Calculated properties

Calculations on CdZn$_{4}$Se$_{2}$Te$_{3}$ (#160) with HSE06 yield a mean atomic volume of 27.8 A^3/atom.
With optB88-vdW, we obtain for hexagonal lanthanum oxide a mean atomic volume of 16.5 A^3/atom. Experimentally, La2O3 (Ia-3) has a volume of 18.62 Å³/atom (diffraction).
Calculations on Co2C (Pnnm) with r²SCAN yield a mean atomic volume of 8.9 A^3/atom. Measurements on it find a volume of 9.38 Å³/atom (diffraction).
With PET-OMat-S (machine-learned potential), we obtain for ScRhAu$_{2}$ (#123) a mean atomic volume of 16.9 A^3/atom.